layered perovskite strontium pyroniobate in #36 was studied in PET-OMat-S (machine-learned potential), where its mean atomic volume equals 14.5 Å³/atom. Experimentally, Sr2Nb2O7 (Cmc21) has a volume of 13.58 Å³/atom (diffraction).
scheelite-type zirconium(IV) silicate ((110) biaxial strain, ε = -0.75%) was studied in rigid-ion Morse (force field), where its strain energy E$_s$ equals 1.755 meV/atom and its average of the two in-plane principal stresses (tension taken as positive) equals -3.809 GPa.
Mo$_3$S$_7$SeV in #156 (constrained to the VSn$_3$S$_7$Se lattice) was studied in HSE06, where its largest atomic spin magnetic moment equals 2.069 μB.
Be2Cd3SSe4 in Imm2 was studied in r²SCAN, where its arithmetic mean of the Voigt and Reuss shear moduli equals 25.22 GPa, its Young's modulus (Voigt–Reuss–Hill average) equals 66.42 GPa, its ν$_{VRH}$ equals 0.317, its polycrystalline longitudinal sound velocity equals 4.303 km/s and its transverse elastic wave velocity in the polycrystal equals 2.228 km/s.
6R-tantalum(IV) selenide in #160 (under 1.5 GPa) was studied in HSE06+D3(BJ), where its mean atomic volume equals 19.7 Å³/atom. Measurements on TaSe2 (P63/mmc) at ambient pressure find a volume of 21.67 Å³/atom (diffraction).
Within HSE06, Ga2Al2B3As7 in R3m is found to have a lattice constant a of 3.734 Å, a c-axis lattice parameter of 65.17 Å, a theoretical density of 4.750 g/cm^3, a mean nearest-neighbor separation of 2.228 Å, a shortest As nearest-neighbour distance of 2.065 Å and a longest center-to-vertex distance in the As coordination polyhedron of 2.465 Å.
Within PBEsol, germanium(IV) selenide in #43 ([100]–[010] shear strain: +1.8%) is found to have a directional harmonic mean hole mass ⟨1/m$_h$*⟩⁻¹ of 3.309 m_e, a strain energy E$_s$ of 0.354 meV/atom and a shear component of the stress tensor of 0.218 GPa.
CuSiZr in #194 was studied in PBEsol (remark: without LO-TO splitting), where its highest Γ-point phonon frequency equals 392 cm⁻¹.
CoGaMn in #107 was studied in PBEsol+SOC, where its magnetic moment per atom equals 1.40 μB per atom.
Co$_2$Pb$_3$ in #116 was studied in SevenNet-0 (machine-learned potential), where its lowest Γ-point phonon frequency excluding acoustic modes (imaginary reported as negative) equals -59.99 cm⁻¹.
vacancy-ordered double perovskite cesium hexaiodoplatinate(IV) ((111) biaxial strain, ε = +0.75%) was studied in PBEsol, where its strain energy E$_s$ equals 0.298 meV/atom and its average of the two in-plane principal stresses (tension taken as positive) equals 0.168 GPa.
Within rVV10, C$_{10}$H$_{10}$Br$_2$N$_2$ in #2 (under 1 GPa) is found to have a directional harmonic mean hole mass ⟨1/m$_h$*⟩⁻¹ of 2.801 m_e.
Within r²SCAN, AgCl$_6$Cu in #149 is found to have a theoretical density of 3.750 g/cm^3, a mean nearest-neighbor separation of 2.355 Å, a lattice constant a of 5.922 Å, a c-axis lattice parameter of 5.600 Å and an average of the 2 shortest interatomic distances from the Cl site of 2.417 Å.
pyrite-type palladium diselenide (under 15 GPa) was studied in PET-MAD-S 1.6 (machine-learned potential), where its mean atomic volume equals 17.7 Å³/atom. In the lab, PdSe2 (Pbca) at ambient pressure shows a volume of 21.20 Å³/atom (diffraction).
Co$_5$Fe$_3$Pd$_2$ in #156 was studied in PET-OMat-S (machine-learned potential) (remark: without LO-TO splitting), where its highest Γ-point phonon frequency equals 262 cm⁻¹.
Mg2Mn2S3Se in R-3m was studied in PET-OMat-S (machine-learned potential) (remark: not the ground state), where its ΔE$_f$ equals -0.92 eV atom⁻¹.
Within PBEsol, BiO$_6$Pb$_2$Ta in #87 is found to have a theoretical density of 10.10 g/cm^3, a mean nearest-neighbor separation of 2.144 Å, a lattice constant a of 5.873 Å, a c-axis lattice parameter of 8.587 Å and an average of the 6 shortest interatomic distances from the Bi site of 2.328 Å.
CIn$_2$N$_2$O$_2$ in #194 was studied in r²SCAN (remark: doubtful), where its directional harmonic mean hole mass ⟨1/m$_h$*⟩⁻¹ equals 1.398 m_e.
AlAuPt$_2$ in #123 was studied in LDA, where its mean atomic volume equals 14.7 Å³/atom.
RhCoRu2Ni2 in Cm (at 8 GPa) was studied in MS-PBEl, where its density of states within about 0.4 eV of the Fermi energy equals 1.170 states/eV per atom, its spin polarisation of the electronic states near the Fermi level equals -3.19 % and its largest atomic spin magnetic moment equals 1.675 μB.
Within r²SCAN, Pd6AuCu in P4/mmm (remark: doubtful) is found to have a density of states within about 0.2 eV of the Fermi energy of 0.974 states/eV per atom.
Within r²SCAN, AuNi$_8$PdSn$_2$ in #156 is found to have a density of states within about 0.4 eV of the Fermi energy of 1.047 states/eV per atom.
Within rVV10, C$_4$H$_8$N$_2$O$_2$Se in #2 is found to have a calculated E$_{gap}$ of 2.17 eV.
Co$_3$Ni$_4$RuSi$_4$ in #2 ((100) biaxial strain, ε = -2%) was studied in r²SCAN, where its longest center-to-vertex distance in the Si coordination polyhedron equals 2.783 Å and its ε$_{zz}$ (z normal to the (100) plane) equals 2.190 %.